Relaxed structures from a DFT study of Fe on Al's site in LaAlO3 (R-3c)

They can include metastable forms and reference structures, such as a clean host or a free molecule. Learned potentials proposed many of the starting structures, and made any amorphous part.

A periodic cell (Al15FeLa16O48, charge -3), relaxed in HSE06 with forces of up to 0.11 eV/Å left:
80
Lattice="-5.3688 3.0997 8.7405 -5.3688 -3.0997 -8.7405 0 -6.1993 8.7405" pbc="T T T"
La -5.371 -3.099 -5.702
Al -5.359 -6.188 -4.356
O -5.186 -4.644 -3.274
O -6.804 -2.47 -3.255
O -4.105 -2.156 -3.251
Al -5.367 -3.102 -2.192
O -6.588 -4.067 -1.09
O -3.917 -3.67 -1.085
O -5.588 -1.554 -1.083
La -8.122 -1.471 -1.069
La -2.637 -1.492 -1.061
La -5.355 -6.325 -1.039
La -5.367 -3.105 1.047
O -6.82 -5.596 1.078
O -4.104 -5.206 1.12
O -7.81 -3.136 1.122
O -2.466 -3.112 1.07
O -4.156 -0.955 1.101
O -6.781 -0.592 1.101
O -5.163 -7.628 1.207
O -9.377 -1.014 1.163
O -1.544 -0.635 1.204
Al -5.374 -6.157 2.215
Al -8.012 -1.563 2.207
Al -2.711 -1.573 2.204
O -3.931 -2.541 3.24
O -6.647 -7.13 3.303
O -3.941 -6.752 3.344
La -8.082 -4.671 3.263
La -2.645 -4.655 3.263
O -5.617 -4.636 3.265
O -9.267 -2.504 3.316
O -1.248 -2.185 3.296
O -6.592 -2.122 3.288
O -8.244 0.021 3.292
La -5.373 0.039 3.272
O -2.916 -0.034 3.344
Al -2.696 -7.741 4.387
Al -5.363 -3.1 4.354
Al -2.689 1.537 4.392
O -4.136 -4.065 5.417
O -6.796 -3.679 5.447
O -5.121 -1.562 5.423
O -6.79 0.599 5.442
O -7.877 -6.186 5.466
La -5.365 -6.246 5.474
O -2.528 -6.191 5.477
O -9.46 -4 5.458
O -1.436 -3.717 5.451
La -8.099 -1.537 5.48
La -2.641 -1.516 5.485
O -4.107 0.905 5.486
Al -8.004 -4.597 6.536
Al -2.737 -4.616 6.529
Al -5.364 -0.081 6.536
O -3.985 -5.587 7.624
O -6.552 -5.236 7.608
O -8.239 -3.046 7.626
O -2.954 -3.037 7.581
O -6.625 -1.081 7.556
O -3.891 -0.619 7.643
La -5.367 -3.11 7.673
O -9.067 -5.401 7.759
O -1.475 -5.067 7.753
O -5.66 1.186 7.797
Al -5.373 -6.19 8.739
Al -2.68 -1.553 8.727
Al -8.036 -1.548 8.724
La -8.146 -4.687 9.824
La -2.608 -4.707 9.822
O -5.157 -4.647 9.828
O -6.807 -2.506 9.823
O -4.116 -2.15 9.834
La -5.343 0.075 9.835
Al -5.368 -3.103 10.896
O -6.644 -4.031 11.989
O -3.929 -3.741 11.995
O -5.538 -1.532 11.982
La -5.369 -3.102 14.135
Fe -5.375 -3.195 16.438

A periodic cell (Al15FeLa16O48, charge -3, net moment 2 μB), relaxed in HSE06 with forces of up to 0.14 eV/Å left:
80
Lattice="-5.3688 3.0997 8.7405 -5.3688 -3.0997 -8.7405 0 -6.1993 8.7405" pbc="T T T"
La -5.37 -3.101 -5.682
O -5.185 -4.651 -3.278
O -6.796 -2.473 -3.28
O -4.104 -2.163 -3.266
Al -5.366 -3.1 -2.198
La -5.369 -6.317 -1.062
O -6.606 -4.06 -1.11
O -3.925 -3.685 -1.095
O -5.585 -1.555 -1.1
La -8.137 -1.495 -1.071
La -2.594 -1.482 -1.066
La -5.367 -3.103 1.025
O -6.817 -5.59 1.064
O -4.101 -5.206 1.119
O -7.82 -3.134 1.11
O -2.475 -3.111 1.068
O -4.158 -0.948 1.098
O -6.787 -0.594 1.084
O -5.146 -7.647 1.161
O -9.407 -1.015 1.154
O -1.528 -0.632 1.179
Al -5.371 -6.169 2.188
Al -8.023 -1.563 2.191
Al -2.708 -1.568 2.189
O -5.612 -4.643 3.249
O -3.931 -2.537 3.228
O -6.644 -7.141 3.272
O -3.942 -6.762 3.33
La -8.075 -4.67 3.263
La -2.651 -4.654 3.265
O -9.266 -2.511 3.315
O -1.249 -2.186 3.29
O -6.591 -2.127 3.261
O -8.239 0.016 3.28
La -5.378 0.036 3.271
O -2.919 -0.032 3.333
Al -5.365 -3.101 4.338
Al -2.693 -7.743 4.38
Al -10.727 -3.094 4.38
Al -2.684 1.539 4.383
O -7.861 -6.182 5.442
O -4.134 -4.066 5.402
O -6.804 -3.671 5.427
O -5.127 -1.555 5.408
O -6.789 0.605 5.44
La -5.363 -6.242 5.473
O -2.508 -6.192 5.482
O -9.467 -4.02 5.473
O -1.431 -3.721 5.462
La -8.091 -1.539 5.476
La -2.651 -1.522 5.478
O -4.107 0.926 5.497
Al -7.985 -4.605 6.537
Al -2.753 -4.613 6.538
Al -5.366 -0.081 6.537
O -3.998 -5.585 7.613
O -6.514 -5.217 7.58
O -8.235 -3.059 7.632
O -2.973 -3.024 7.568
O -6.637 -1.073 7.555
O -3.91 -0.641 7.641
La -5.369 -3.098 7.659
O -8.972 -5.471 7.771
O -1.537 -5.046 7.795
O -5.645 1.189 7.79
Al -5.373 -6.194 8.722
Al -2.685 -1.554 8.72
Al -8.045 -1.549 8.72
La -8.112 -4.673 9.816
La -2.642 -4.684 9.825
O -5.178 -4.647 9.835
O -6.801 -2.489 9.831
O -4.112 -2.163 9.845
La -5.356 0.054 9.824
Al -5.37 -3.101 10.915
O -6.639 -4.023 12.007
O -3.943 -3.738 12.018
O -5.539 -1.548 12.015
La -5.361 -3.1 14.205
Fe -5.372 -3.105 16.817

A periodic cell (Al15FeLa16O48, charge +3, net moment 4 μB), relaxed in HSE06 with forces of up to 0.12 eV/Å left:
80
Lattice="-5.3688 3.0997 8.7405 -5.3688 -3.0997 -8.7405 0 -6.1993 8.7405" pbc="T T T"
La -5.361 -3.089 -5.426
Al -2.685 -1.55 -4.369
O -5.221 -4.646 -3.282
O -6.782 -2.444 -3.276
O -4.094 -2.191 -3.269
Al -5.369 -3.096 -2.188
La -5.376 -6.141 -1.098
O -6.648 -3.995 -1.097
O -3.959 -3.768 -1.094
La -8.017 -1.591 -1.098
O -5.499 -1.556 -1.082
La -2.731 -1.562 -1.123
Al -2.685 -4.65 0.001
Al -5.37 0 0.001
Fe -0.001 0 0.001
O -5.171 -7.804 1.054
O -6.77 -5.569 1.079
O -4.104 -5.295 1.103
O -7.907 -3.088 1.096
La -5.381 -3.107 1.115
O -2.528 -3.071 1.073
O -9.54 -0.912 1.057
O -4.087 -0.894 1.103
O -6.805 -0.644 1.089
O -1.388 -0.564 1.071
Al -5.377 -6.157 2.215
Al -8.013 -1.565 2.216
Al -2.718 -1.574 2.217
O -6.635 -7.117 3.253
O -3.967 -6.85 3.273
La -2.699 -4.657 3.295
La -8.054 -4.645 3.274
O -5.544 -4.645 3.288
O -9.318 -2.456 3.266
O -3.95 -2.482 3.277
O -6.621 -2.184 3.285
O -1.263 -2.192 3.256
O -8.221 -0.007 3.266
La -5.368 0.002 3.29
O -2.83 -0.014 3.277
Al -5.37 -3.1 4.371
Al -0.001 -3.1 4.371
Al -2.685 1.55 4.371
La -8.04 -1.542 5.448
O -7.91 -6.186 5.465
La -5.371 -6.203 5.451
O -2.519 -6.193 5.476
O -9.476 -4.008 5.486
O -4.118 -4.016 5.457
O -6.789 -3.718 5.465
O -1.421 -3.744 5.477
O -5.195 -1.555 5.454
La -2.686 -1.556 5.467
O -6.771 0.65 5.469
O -4.105 0.917 5.489
Al -8.021 -4.626 6.526
Al -2.726 -4.635 6.526
Al -5.362 -0.042 6.527
O -6.651 -5.305 7.639
La -5.358 -3.092 7.628
O -2.832 -3.111 7.647
O -6.635 -0.905 7.64
O -9.351 -5.636 7.672
O -3.935 -5.556 7.653
O -1.199 -5.288 7.686
O -8.211 -3.129 7.67
O -3.969 -0.631 7.662
O -5.568 1.604 7.688
Al -2.685 -1.55 8.742
O -5.24 -4.644 9.824
La -2.722 -4.608 9.841
O -6.781 -2.432 9.837
O -4.092 -2.206 9.84
La -5.363 -0.06 9.84
La -8.008 -4.639 9.865
Al -5.37 -3.103 10.93
O -6.645 -4.009 12.011
O -3.958 -3.757 12.019
O -5.519 -1.554 12.025
La -5.379 -3.109 14.169

A periodic cell (Al15FeLa16O48, charge -1), relaxed in HSE06 with forces of up to 0.11 eV/Å left:
80
Lattice="-5.3688 3.0997 8.7405 -5.3688 -3.0997 -8.7405 0 -6.1993 8.7405" pbc="T T T"
La -5.37 -3.098 -5.528
Al -2.685 -1.55 -4.369
O -5.177 -4.641 -3.285
O -6.802 -2.483 -3.277
O -4.116 -2.153 -3.265
Al -5.37 -3.099 -2.184
La -5.379 -6.244 -1.073
O -6.611 -4.063 -1.1
O -3.927 -3.697 -1.089
O -5.587 -1.557 -1.082
La -8.092 -1.525 -1.071
La -2.642 -1.532 -1.074
Al -2.685 -4.649 0.001
Al -5.37 0 0.001
Fe 0 0 0.002
O -5.16 -7.683 1.123
O -6.814 -5.585 1.093
O -4.119 -5.228 1.111
O -7.839 -3.102 1.093
La -5.371 -3.101 1.079
O -2.479 -3.101 1.084
O -9.447 -0.982 1.131
O -4.138 -0.949 1.1
O -6.8 -0.591 1.103
O -1.496 -0.615 1.138
Al -5.372 -6.181 2.198
Al -8.038 -1.556 2.198
Al -2.698 -1.562 2.196
O -6.627 -7.15 3.271
O -3.936 -6.797 3.297
La -8.07 -4.663 3.273
O -5.584 -4.654 3.289
La -2.667 -4.659 3.274
O -9.289 -2.508 3.289
O -3.928 -2.515 3.271
O -1.243 -2.167 3.277
O -6.608 -2.15 3.28
O -8.253 -0.002 3.289
La -5.373 0.022 3.273
O -2.895 -0.017 3.304
Al -5.369 -3.099 4.372
Al -0.001 -3.1 4.371
Al -2.685 1.55 4.371
O -7.845 -6.183 5.438
O -6.803 0.598 5.446
La -5.368 -6.222 5.468
O -2.486 -6.198 5.454
O -4.131 -4.051 5.463
O -9.497 -4.032 5.465
O -6.811 -3.685 5.472
O -1.45 -3.692 5.453
La -8.073 -1.54 5.468
O -5.155 -1.544 5.454
La -2.669 -1.538 5.469
O -4.112 0.95 5.471
Al -8.041 -4.638 6.546
Al -2.701 -4.644 6.545
Al -5.367 -0.018 6.545
O -9.244 -5.584 7.604
O -3.939 -5.61 7.639
O -6.6 -5.25 7.642
O -1.292 -5.22 7.612
O -6.62 -0.972 7.63
O -3.925 -0.614 7.649
O -5.58 1.484 7.62
O -8.26 -3.099 7.658
La -5.367 -3.099 7.663
O -2.9 -3.098 7.65
Al -2.685 -1.55 8.741
La -8.097 -4.671 9.816
La -2.648 -4.674 9.814
O -5.152 -4.642 9.824
O -6.812 -2.504 9.83
O -4.128 -2.136 9.843
La -5.361 0.044 9.815
Al -5.37 -3.101 10.926
O -6.624 -4.047 12.007
O -3.937 -3.718 12.02
O -5.562 -1.558 12.027
La -5.369 -3.102 14.269

A periodic cell (Al15FeLa16O48, charge -1, net moment 4 μB), relaxed in HSE06:
80
Lattice="-5.3688 3.0997 8.7405 -5.3688 -3.0997 -8.7405 0 -6.1993 8.7405" pbc="T T T"
La -5.373 -3.092 -5.533
Al -2.685 -1.55 -4.369
O -5.183 -4.641 -3.29
O -6.798 -2.476 -3.275
O -4.11 -2.158 -3.262
Al -5.368 -3.104 -2.194
La -5.371 -6.214 -1.065
O -6.618 -4.052 -1.107
O -3.936 -3.713 -1.095
O -5.568 -1.563 -1.085
La -8.052 -1.55 -1.078
La -2.681 -1.547 -1.076
Al -2.685 -4.65 0.001
Al -5.37 0 0.001
Fe -0.001 0 0.001
O -5.096 -7.618 1.146
O -6.809 -5.591 1.081
O -4.106 -5.188 1.137
O -7.819 -3.122 1.104
La -5.369 -3.1 1.091
O -2.47 -3.084 1.061
O -9.427 -1.044 1.141
O -4.168 -0.952 1.116
O -6.806 -0.591 1.092
O -1.562 -0.584 1.16
Al -5.363 -6.163 2.208
Al -8.031 -1.568 2.202
Al -2.713 -1.558 2.201
O -6.63 -7.165 3.254
O -3.933 -6.769 3.33
La -8.071 -4.665 3.28
O -5.603 -4.65 3.296
La -2.658 -4.652 3.279
O -9.274 -2.521 3.307
O -3.925 -2.532 3.268
O -1.231 -2.161 3.26
O -6.601 -2.138 3.284
O -8.269 0.008 3.271
La -5.375 0.021 3.279
O -2.917 -0.026 3.332
Al -5.369 -3.1 4.372
Al -0.001 -3.1 4.371
Al -2.685 1.55 4.371
O -7.823 -6.174 5.41
O -1.465 -3.679 5.435
O -5.136 -1.549 5.446
O -6.806 0.569 5.412
La -5.364 -6.221 5.464
O -2.471 -6.208 5.472
O -4.138 -4.062 5.458
O -9.508 -4.04 5.483
O -6.814 -3.668 5.474
La -8.081 -1.549 5.463
La -2.668 -1.535 5.462
O -4.109 0.965 5.489
Al -8.026 -4.642 6.542
Al -2.708 -4.632 6.541
Al -5.377 -0.037 6.535
O -9.177 -5.616 7.582
O -6.572 -5.248 7.626
O -1.312 -5.156 7.602
O -2.92 -3.078 7.638
O -6.634 -1.012 7.605
O -5.644 1.419 7.596
O -3.933 -5.609 7.65
O -8.269 -3.116 7.681
La -5.37 -3.101 7.652
O -3.93 -0.608 7.661
Al -2.685 -1.55 8.741
La -8.058 -4.653 9.818
O -5.171 -4.637 9.827
La -2.687 -4.65 9.821
O -6.803 -2.487 9.837
O -4.121 -2.148 9.849
La -5.368 0.014 9.808
Al -5.371 -3.096 10.936
O -6.629 -4.042 12.004
O -3.941 -3.724 12.018
O -5.556 -1.559 12.032
La -5.367 -3.108 14.276

A periodic cell (Al15FeLa16O48, charge +2, net moment 3 μB), relaxed in DD-RSH-CAM with forces of up to 0.11 eV/Å left:
80
Lattice="-5.3688 3.0997 8.7405 -5.3688 -3.0997 -8.7405 0 -6.1993 8.7405" pbc="T T T"
La -5.37 -3.095 -5.415
Al -2.685 -1.55 -4.369
O -5.213 -4.641 -3.288
O -6.781 -2.447 -3.279
O -4.094 -2.186 -3.264
Al -5.369 -3.099 -2.187
La -5.355 -6.135 -1.108
O -6.652 -4.001 -1.107
O -3.963 -3.764 -1.092
La -8.006 -1.593 -1.107
O -5.509 -1.56 -1.08
La -2.747 -1.568 -1.106
Al -2.685 -4.65 0.001
Al -5.37 0 0.001
Fe -0.001 -0.001 0.001
O -5.148 -7.778 1.064
O -6.772 -5.563 1.084
O -4.103 -5.281 1.116
O -7.894 -3.085 1.09
La -5.372 -3.1 1.104
O -2.519 -3.073 1.072
O -9.532 -0.939 1.074
O -4.096 -0.903 1.103
O -6.799 -0.636 1.099
O -1.414 -0.554 1.095
Al -5.377 -6.146 2.222
Al -8.005 -1.569 2.222
Al -2.726 -1.585 2.219
O -6.637 -7.116 3.255
O -3.965 -6.845 3.275
La -2.688 -4.655 3.282
La -8.057 -4.642 3.283
O -5.552 -4.648 3.298
O -9.319 -2.462 3.259
O -3.956 -2.493 3.27
O -6.62 -2.185 3.285
O -1.27 -2.191 3.268
O -8.22 -0.013 3.278
La -5.361 -0.001 3.281
O -2.841 -0.018 3.283
Al -5.37 -3.1 4.371
Al -0.001 -3.1 4.371
Al -2.685 1.55 4.371
O -5.186 -1.551 5.444
O -7.898 -6.181 5.459
La -5.377 -6.2 5.462
O -2.519 -6.187 5.464
O -9.469 -4.009 5.474
O -4.119 -4.014 5.457
O -6.783 -3.708 5.473
O -1.421 -3.736 5.483
La -2.683 -1.556 5.46
La -8.05 -1.547 5.46
O -6.775 0.644 5.467
O -4.103 0.917 5.487
Al -8.013 -4.614 6.523
Al -2.735 -4.631 6.52
Al -5.361 -0.054 6.52
O -9.325 -5.647 7.647
O -3.941 -5.563 7.644
O -6.643 -5.297 7.639
La -5.37 -3.097 7.638
O -6.637 -0.917 7.625
O -1.208 -5.262 7.669
O -8.221 -3.126 7.67
O -2.845 -3.115 7.652
O -3.968 -0.637 7.659
O -5.591 1.577 7.678
Al -2.685 -1.55 8.741
La -7.994 -4.63 9.848
O -5.23 -4.64 9.823
La -2.732 -4.609 9.849
O -6.775 -2.436 9.835
O -4.087 -2.2 9.849
La -5.384 -0.067 9.85
Al -5.37 -3.1 10.929
O -6.644 -4.016 12.007
O -3.957 -3.754 12.021
O -5.527 -1.559 12.03
La -5.37 -3.103 14.158

A periodic cell (Al15FeLa16O48, net moment 5 μB), relaxed in DD-RSH-CAM with forces of up to 0.10 eV/Å left:
80
Lattice="-5.3688 3.0997 8.7405 -5.3688 -3.0997 -8.7405 0 -6.1993 8.7405" pbc="T T T"
La -5.372 -3.096 -5.451
Al -2.685 -1.55 -4.369
O -5.196 -4.638 -3.287
O -6.788 -2.463 -3.276
O -4.103 -2.17 -3.259
Al -5.369 -3.1 -2.185
La -5.367 -6.174 -1.095
O -6.636 -4.028 -1.11
O -3.951 -3.736 -1.092
La -8.033 -1.562 -1.092
O -5.543 -1.561 -1.081
La -2.706 -1.559 -1.095
Al -2.685 -4.649 0.001
Al -5.37 0 0.001
Fe -0.001 0 0.001
O -5.132 -7.69 1.116
O -6.792 -5.583 1.076
O -4.1 -5.233 1.125
O -7.848 -3.111 1.099
La -5.369 -3.104 1.103
O -2.493 -3.08 1.066
O -9.464 -0.993 1.128
O -4.139 -0.93 1.109
O -6.803 -0.609 1.094
O -1.493 -0.591 1.145
Al -5.365 -6.184 2.196
Al -8.043 -1.562 2.197
Al -2.7 -1.553 2.197
O -6.636 -7.15 3.251
O -3.946 -6.803 3.312
La -8.054 -4.651 3.282
O -5.576 -4.657 3.29
La -2.681 -4.649 3.281
O -9.293 -2.501 3.296
O -3.936 -2.509 3.266
O -6.615 -2.158 3.281
O -1.245 -2.176 3.267
O -8.249 -0.001 3.28
La -5.368 0.005 3.282
O -2.89 -0.023 3.323
Al -5.37 -3.1 4.371
Al -0.001 -3.1 4.371
Al -2.685 1.55 4.371
O -7.849 -6.176 5.42
O -1.447 -3.697 5.447
O -6.793 0.603 5.43
La -5.371 -6.205 5.461
O -2.492 -6.199 5.462
O -9.494 -4.024 5.475
O -4.124 -4.042 5.461
O -6.804 -3.692 5.476
La -8.058 -1.551 5.461
O -5.164 -1.543 5.452
La -2.687 -1.548 5.46
O -4.103 0.951 5.491
Al -8.039 -4.646 6.546
Al -2.696 -4.638 6.545
Al -5.374 -0.016 6.546
O -9.246 -5.61 7.598
O -3.936 -5.591 7.648
O -6.6 -5.27 7.633
O -1.276 -5.206 7.615
La -5.37 -3.097 7.638
O -2.891 -3.089 7.644
O -6.639 -0.967 7.617
O -5.607 1.489 7.626
O -8.245 -3.119 7.676
O -3.947 -0.617 7.667
Al -2.685 -1.55 8.741
La -8.032 -4.64 9.837
O -5.196 -4.638 9.824
La -2.705 -4.639 9.835
O -6.787 -2.463 9.834
La -5.371 -0.027 9.838
O -4.103 -2.173 9.852
Al -5.37 -3.1 10.928
O -6.636 -4.029 12.001
O -3.951 -3.737 12.019
O -5.544 -1.562 12.029
La -5.369 -3.102 14.195

A periodic cell (Al15FeLa16O48, charge -2, net moment 3 μB), relaxed in DD-RSH-CAM with forces of up to 0.11 eV/Å left:
80
Lattice="-5.3688 3.0997 8.7405 -5.3688 -3.0997 -8.7405 0 -6.1993 8.7405" pbc="T T T"
La -5.37 -3.092 -5.487
Al -2.685 -1.55 -4.369
O -6.687 -2.492 -3.419
O -5.204 -4.73 -3.157
O -4.011 -2.312 -3.245
Al -5.369 -3.1 -2.184
O -5.553 -1.478 -1.198
La -5.382 -6.225 -1.085
O -6.726 -3.887 -1.122
La -8.071 -1.542 -1.085
La -2.666 -1.542 -1.092
O -4.034 -3.696 -0.963
Al -2.685 -4.65 0.001
Al -5.37 0 0.001
Fe -0.001 0 0.001
O -6.702 -5.614 0.937
O -9.273 -1.067 0.981
O -4.017 -0.942 0.952
O -4.009 -5.367 1.137
La -5.358 -3.103 1.078
O -6.66 -0.766 1.145
O -7.825 -3.229 1.242
O -2.509 -3.183 1.199
O -1.386 -0.793 1.195
O -5.128 -7.738 1.323
Al -5.361 -6.173 2.211
Al -8.028 -1.572 2.2
Al -2.7 -1.559 2.2
O -5.569 -4.56 3.165
O -4.053 -2.344 3.24
O -8.249 0.095 3.154
O -2.873 0.075 3.187
O -6.741 -6.979 3.257
La -8.071 -4.664 3.275
La -2.666 -4.649 3.273
O -9.408 -2.343 3.268
La -5.372 0.011 3.264
O -1.367 -2.169 3.432
O -6.727 -2.142 3.438
O -4.029 -6.745 3.474
Al -5.37 -3.1 4.371
Al -0.001 -3.1 4.371
Al -2.685 1.55 4.371
O -4.012 -4.058 5.304
O -9.372 -4.031 5.31
O -6.71 0.546 5.268
La -5.368 -6.211 5.478
O -6.686 -3.856 5.503
O -1.331 -3.857 5.474
La -8.074 -1.55 5.47
La -2.668 -1.536 5.467
O -3.998 0.779 5.485
O -7.866 -6.275 5.555
O -2.49 -6.295 5.588
O -5.171 -1.64 5.578
Al -8.039 -4.64 6.543
Al -2.711 -4.628 6.542
Al -5.378 -0.027 6.532
O -5.612 1.538 7.419
O -9.353 -5.406 7.548
O -8.23 -3.017 7.543
O -2.914 -2.971 7.5
O -4.08 -5.434 7.598
O -6.731 -0.833 7.606
La -5.381 -3.097 7.664
O -6.722 -5.258 7.79
O -1.467 -5.133 7.761
O -4.037 -0.586 7.805
Al -2.685 -1.55 8.741
O -6.705 -2.504 9.706
La -8.073 -4.658 9.834
La -2.668 -4.658 9.827
La -5.357 0.025 9.827
O -5.186 -4.722 9.94
O -4.013 -2.313 9.864
Al -5.37 -3.1 10.926
O -5.535 -1.47 11.9
O -6.728 -3.888 11.987
O -4.053 -3.708 12.162
La -5.369 -3.108 14.23

A periodic cell (Al15FeLa16O48, charge +3), relaxed in DD-RSH-CAM:
80
Lattice="-5.3688 3.0997 8.7405 -5.3688 -3.0997 -8.7405 0 -6.1993 8.7405" pbc="T T T"
Fe -5.368 -3.099 -8.731
La -5.35 -3.09 -5.46
Al -5.367 -6.199 -4.36
Al -8.052 -1.55 -4.36
Al -2.683 -1.549 -4.36
O -5.235 -4.644 -3.274
O -6.776 -2.433 -3.264
O -4.086 -2.202 -3.258
Al -5.366 -3.095 -2.177
La -5.38 -6.174 -1.079
O -6.649 -3.991 -1.09
O -3.958 -3.768 -1.086
La -8.047 -1.557 -1.072
O -5.497 -1.556 -1.073
La -2.695 -1.545 -1.1
Al -8.053 -4.649 0.01
Al -2.684 -4.649 0.01
Al -5.368 0 0.01
O -5.202 -7.779 1.077
O -6.765 -5.551 1.089
O -4.095 -5.301 1.111
O -7.916 -3.09 1.1
La -5.385 -3.102 1.127
O -2.539 -3.079 1.085
O -9.505 -0.894 1.084
O -4.086 -0.884 1.112
O -6.787 -0.652 1.102
O -1.389 -0.605 1.088
Al -5.373 -6.181 2.21
Al -8.031 -1.555 2.211
Al -2.696 -1.56 2.208
O -6.645 -7.104 3.268
O -3.969 -6.857 3.289
O -5.522 -4.65 3.294
La -8.045 -4.642 3.284
La -2.698 -4.647 3.313
O -3.953 -2.463 3.279
O -9.322 -2.448 3.282
O -6.634 -2.199 3.291
O -1.265 -2.211 3.266
O -8.199 -0.004 3.283
La -5.368 0.003 3.3
O -2.815 -0.014 3.294
Al -5.368 -3.1 4.38
La -8.039 -1.55 5.445
O -7.92 -6.184 5.465
La -5.368 -6.201 5.462
O -2.534 -6.194 5.478
O -9.471 -3.988 5.495
O -4.101 -4.001 5.468
O -1.413 -3.752 5.479
O -6.782 -3.735 5.481
La -2.692 -1.557 5.477
O -5.215 -1.549 5.466
O -6.765 0.659 5.472
O -4.09 0.904 5.492
Al -8.04 -4.638 6.552
Al -2.705 -4.643 6.551
Al -5.362 -0.018 6.551
O -6.65 -5.315 7.648
La -5.348 -3.098 7.634
O -6.641 -0.899 7.649
O -9.348 -5.594 7.673
O -3.95 -5.549 7.657
O -1.235 -5.302 7.682
O -8.197 -3.119 7.676
O -2.821 -3.107 7.66
O -3.971 -0.648 7.671
O -5.534 1.58 7.684
O -5.24 -4.643 9.833
La -2.69 -4.641 9.83
O -6.777 -2.431 9.846
La -5.356 -0.024 9.841
La -8.041 -4.653 9.863
O -4.088 -2.207 9.852
Al -5.37 -3.103 10.938
O -6.649 -3.996 12.02
O -3.96 -3.765 12.026
O -5.501 -1.555 12.035
La -5.383 -3.11 14.222

A periodic cell (Al15FeLa16O48, charge +3, net moment 2 μB), relaxed in DD-RSH-CAM with forces of up to 0.10 eV/Å left:
80
Lattice="-5.3688 3.0997 8.7405 -5.3688 -3.0997 -8.7405 0 -6.1993 8.7405" pbc="T T T"
Fe -5.365 -3.098 -8.732
La -5.339 -3.109 -5.379
Al -5.368 -6.199 -4.359
Al -8.053 -1.551 -4.362
Al -2.684 -1.55 -4.36
O -5.244 -4.628 -3.288
O -6.796 -2.44 -3.279
O -4.088 -2.204 -3.261
Al -5.375 -3.101 -2.185
La -5.365 -6.117 -1.097
O -6.659 -3.985 -1.091
O -3.974 -3.788 -1.097
La -7.97 -1.65 -1.066
O -5.493 -1.552 -1.097
La -2.772 -1.591 -1.118
Al -8.053 -4.649 0.01
Al -2.683 -4.649 0.01
Al -5.368 0 0.011
O -5.102 -7.746 0.991
O -2.509 -3.055 1.045
O -6.762 -5.556 1.097
O -4.084 -5.262 1.141
O -7.919 -3.097 1.106
La -5.369 -3.105 1.117
O -9.533 -0.899 1.075
O -4.152 -0.93 1.131
O -6.831 -0.639 1.073
O -1.516 -0.479 1.341
Al -5.361 -6.134 2.234
Al -8.024 -1.556 2.213
Al -2.739 -1.636 2.206
O -2.766 -0.012 3.219
O -6.641 -7.064 3.324
O -3.968 -6.863 3.279
La -8.061 -4.597 3.269
O -5.527 -4.635 3.308
La -2.679 -4.65 3.293
O -3.952 -2.469 3.297
O -9.34 -2.421 3.254
O -6.635 -2.194 3.279
O -1.293 -2.247 3.294
O -8.184 -0.007 3.285
La -5.409 -0.012 3.271
Al -5.367 -3.098 4.38
O -4.094 0.867 5.436
O -7.964 -6.185 5.538
La -5.32 -6.19 5.489
O -2.552 -6.193 5.476
O -4.105 -4.005 5.486
O -9.441 -3.95 5.466
O -1.398 -3.774 5.507
O -6.783 -3.73 5.463
O -5.213 -1.564 5.457
La -2.678 -1.6 5.487
La -8.059 -1.545 5.468
O -6.77 0.662 5.481
Al -2.711 -4.643 6.547
Al -5.373 -0.061 6.526
Al -7.998 -4.564 6.555
O -9.22 -5.721 7.42
O -6.583 -5.267 7.628
La -5.366 -3.091 7.644
O -6.651 -0.937 7.618
O -3.906 -5.556 7.689
O -1.204 -5.298 7.689
O -8.223 -3.145 7.714
O -2.818 -3.103 7.656
O -3.977 -0.645 7.664
O -5.638 1.547 7.775
La -2.769 -4.551 9.827
La -7.966 -4.609 9.88
O -5.244 -4.644 9.855
O -6.761 -2.414 9.855
O -4.078 -2.216 9.851
La -5.37 -0.084 9.859
Al -5.362 -3.098 10.946
O -6.649 -3.996 12.022
O -3.939 -3.758 12.038
O -5.49 -1.571 12.05
La -5.396 -3.09 14.144

A periodic cell (Al15FeLa16O48, charge -3), relaxed in DD-RSH-CAM:
80
Lattice="-5.3688 3.0997 8.7405 -5.3688 -3.0997 -8.7405 0 -6.1993 8.7405" pbc="T T T"
La -5.369 -3.099 -5.711
Al -5.358 -6.19 -4.353
Al -8.051 -1.565 -4.351
Al -2.698 -1.545 -4.354
O -5.192 -4.654 -3.255
O -6.799 -2.472 -3.254
O -4.101 -2.166 -3.245
Al -5.367 -3.102 -2.192
O -6.597 -4.059 -1.087
O -3.925 -3.678 -1.079
O -5.59 -1.558 -1.083
La -8.104 -1.5 -1.061
La -2.633 -1.51 -1.05
La -5.374 -6.278 -1.047
O -6.821 -5.593 1.073
O -4.105 -5.202 1.126
O -7.811 -3.139 1.126
La -5.364 -3.103 1.058
O -2.473 -3.117 1.076
O -4.159 -0.956 1.105
O -6.782 -0.596 1.091
O -5.157 -7.613 1.204
O -9.375 -1.024 1.183
O -1.55 -0.656 1.217
Al -5.374 -6.155 2.217
Al -8.014 -1.565 2.211
Al -2.714 -1.577 2.213
O -6.646 -7.138 3.296
O -3.945 -6.757 3.348
La -8.085 -4.672 3.267
La -2.643 -4.66 3.266
O -5.616 -4.635 3.27
O -9.267 -2.501 3.329
O -3.932 -2.54 3.252
O -1.249 -2.19 3.307
O -6.593 -2.123 3.285
O -8.239 0.022 3.293
La -5.375 0.042 3.27
O -2.915 -0.036 3.347
Al -5.367 -3.098 4.363
O -4.136 -4.063 5.424
O -5.129 -1.559 5.439
O -6.789 0.597 5.431
O -7.864 -6.187 5.45
La -5.357 -6.245 5.476
O -2.536 -6.196 5.476
O -9.455 -3.999 5.462
O -6.801 -3.676 5.454
O -1.433 -3.724 5.455
La -8.101 -1.542 5.477
La -2.647 -1.521 5.48
O -4.096 0.897 5.484
Al -8.002 -4.611 6.538
Al -2.738 -4.622 6.535
Al -5.368 -0.065 6.539
O -3.974 -5.603 7.631
O -6.525 -5.228 7.593
O -8.258 -3.058 7.639
O -2.957 -3.024 7.573
O -6.638 -1.064 7.564
La -5.366 -3.103 7.671
O -3.9 -0.612 7.655
O -9.008 -5.462 7.763
O -1.498 -5.054 7.77
O -5.65 1.22 7.77
Al -5.37 -6.187 8.736
Al -8.04 -1.554 8.731
Al -2.69 -1.555 8.733
La -8.148 -4.689 9.824
La -2.61 -4.714 9.83
O -5.16 -4.648 9.827
O -6.808 -2.506 9.817
O -4.121 -2.15 9.83
La -5.349 0.095 9.822
Al -5.369 -3.101 10.886
O -6.652 -4.027 11.977
O -3.929 -3.746 11.986
O -5.534 -1.532 11.978
La -5.369 -3.1 14.107
Fe -5.371 -3.118 16.33
